- HfNbO4 in P21/m: SevenNet-l3i5 (machine-learned potential) (remark: doubtful: it relaxed to a cell whose proportions differ from the given one's by over 8%) atomic volume 11.4 Å3/atom
- Fe2CoNi in Pmmm, -1% uniaxial strain along [010]: EAM (force field) atomic volume 11.4 Å3/atom
- tetragonal CuGaSe₂ in P4/mmm, #123: PBE atomic volume 18.8 Å3/atom [measured: CuGaSe2 (I-42d): volume = 21.76 Å³/atom (293 K, diffraction)]
- orthorhombic Ru₁₁Pt in Pmm2, #25: GFN1-xTB (tight binding) atomic volume 14.4 Å3/atom
- monoclinic TiSi₂O₆ in C2, #5: PBE atomic volume 15.3 Å3/atom
- trigonal InAl₂Sb₃ in P3m1, #156: PBEsol atomic volume 30.7 Å3/atom
- trigonal Si₂CGe in P3m1, #156, at a pressure of 4 GPa: LDA atomic volume 13.5 Å3/atom
- PdCo2 in P-3m1: PET-OMat-S (machine-learned potential) atomic volume 12.6 Å3/atom